DFT results

Within HSE, BiZnIn2O6 (R3, #146) is found to have a theoretical minimum direct energy gap of 1.15 eV and a theoretical SOC-corrected band gap of 0.77 eV.
SbAs3Se6 (P2_1/m, #11) was studied in HSE, where its theoretical minimum direct energy gap equals 1.09 eV, its theoretical SOC-corrected band gap equals 0.92 eV and its theoretical minimum direct band gap with spin-orbit coupling equals 1.04 eV.
Within HSE, C6H5F3N2OS (Pnma, #62) is found to have a theoretical minimum direct energy gap of 3.80 eV and a theoretical SOC-corrected band gap of 3.80 eV.
PrNdGeI2 (P3m1, #156) was studied in r2SCAN+rVV10 (remark: 4f levels left out), where its theoretical minimum direct energy gap equals 0.48 eV.
Within r²SCAN, BiZnF5 (C2/c) is found to have a theoretical minimum direct energy gap of 4.48 eV and a theoretical SOC-corrected band gap of 3.66 eV.
Rb2SnAs2 (Ibam) was studied in HSE, where its theoretical minimum direct energy gap equals 1.87 eV, its theoretical SOC-corrected band gap equals 1.58 eV and its theoretical minimum direct band gap with spin-orbit coupling equals 1.79 eV.
Within HSE, C15H14BrNO3 (P-1, #2) is found to have a theoretical minimum direct energy gap of 3.59 eV and a theoretical SOC-corrected band gap of 3.55 eV.
Within r2SCAN+rVV10, Ag3Br2Cl3 (Cm, #8) is found to have a theoretical minimum direct energy gap of 0.27 eV.
rock-salt EuTe (Fm-3m) was studied in HSE, where its theoretical minimum direct energy gap equals 1.25 eV.
CdGaSbSe (R3m, #160) was studied in GW (G0W0@r2SCAN), where its theoretical minimum direct energy gap equals 1.05 eV, its quasiparticle renormalization factor Z at the VBM equals 0.77, its quasiparticle weight at the conduction band minimum equals 0.79, its theoretical SOC-corrected band gap equals 0.84 eV and its theoretical minimum direct band gap with spin-orbit coupling equals 0.84 eV.
EuBr2·H2O (Pnma, #62) was studied in HSE, where its theoretical minimum direct energy gap equals 3.47 eV.
Within HSE, SrB2Br8 (C2/c, #15) is found to have a theoretical minimum direct energy gap of 5.62 eV and a theoretical SOC-corrected band gap of 5.46 eV.
NaBiNiO4 (Imma) was studied in HSE, where its theoretical minimum direct energy gap equals 1.72 eV and its theoretical SOC-corrected band gap equals 1.75 eV.
Within HSE, BiMg2MnO6 (R3) is found to have a theoretical minimum direct energy gap of 2.19 eV.
Within HSE, rhombohedral CrBr3 is found to have a theoretical minimum direct energy gap of 3.09 eV. In the lab, it shows an optical gap of 1.48 eV (1.6 K, photoluminescence).
TlCrSnS4 (Pm, #6) was studied in r2SCAN+rVV10, where its theoretical minimum direct energy gap equals 1.52 eV and its theoretical SOC-corrected band gap equals 0.86 eV.
Within HSE, LiGd2OsO6 (P2_1/c, #14) is found to have a theoretical minimum direct energy gap of 2.61 eV.
Within GW (G0W0@r2SCAN), MnCO3 (P2/c) is found to have a theoretical minimum direct energy gap of 6.41 eV, a theoretical SOC-corrected band gap of 6.28 eV, a quasiparticle renormalization factor Z at the VBM of 0.75 and a quasiparticle weight at the conduction band minimum of 0.78.
C5H6N2 (P2_12_12_1, #19) was studied in HSE, where its theoretical minimum direct energy gap equals 4.61 eV and its theoretical SOC-corrected band gap equals 4.60 eV.
Within HSE, NaScZrO4 (Pmc2_1, #26) is found to have a theoretical minimum direct energy gap of 5.49 eV and a theoretical SOC-corrected band gap of 5.47 eV.
Within HSE, NaCu2AuCl8 (P2/m, #10) is found to have a theoretical minimum direct energy gap of 2.60 eV and a theoretical SOC-corrected band gap of 2.50 eV.
Bi2TiO5 (Cmc2_1, #36) was studied in HSE, where its theoretical minimum direct energy gap equals 3.89 eV, its theoretical SOC-corrected band gap equals 3.61 eV and its theoretical minimum direct band gap with spin-orbit coupling equals 3.63 eV.
Cs2AgBr7 (I4/mmm, #139) was studied in HSE, where its theoretical minimum direct energy gap equals 0.50 eV, its theoretical SOC-corrected band gap equals 0.35 eV and its theoretical minimum direct band gap with spin-orbit coupling equals 0.38 eV.
(C6H8N2)(C6I2F4) (P-1) was studied in HSE, where its theoretical minimum direct energy gap equals 3.93 eV, its theoretical SOC-corrected band gap equals 3.83 eV and its theoretical minimum direct band gap with spin-orbit coupling equals 3.86 eV.
Within HSE, NaNpCl5 (C2/c, #15) is found to have a theoretical minimum direct energy gap of 3.24 eV.
Li2MnAlS4 (P2/m, #10) was studied in r²SCAN, where its theoretical minimum direct energy gap equals 0.32 eV.
SiCl3F (Pnma) was studied in HSE, where its theoretical minimum direct energy gap equals 7.36 eV and its theoretical SOC-corrected band gap equals 7.32 eV.
Within HSE, BaCa2MgCl8 (P2/m) is found to have a theoretical minimum direct energy gap of 6.32 eV and a theoretical SOC-corrected band gap of 6.32 eV.
Ni5(TeO3)4Cl2 (C2/c, #15) was studied in HSE, where its theoretical minimum direct energy gap equals 4.30 eV and its theoretical SOC-corrected band gap equals 4.26 eV.
Within HSE, Ag2MgGeO4 (I-4, #82) is found to have a theoretical minimum direct energy gap of 2.19 eV and a theoretical SOC-corrected band gap of 1.93 eV.
Li2SiSeS2 (Cmc2_1, #36) was studied in HSE, where its theoretical minimum direct energy gap equals 4.03 eV and its theoretical SOC-corrected band gap equals 3.94 eV.
Within r2SCAN+rVV10, CsRbSnTe3 (P-1, #2) is found to have a theoretical minimum direct energy gap of 1.46 eV and a theoretical SOC-corrected band gap of 1.19 eV.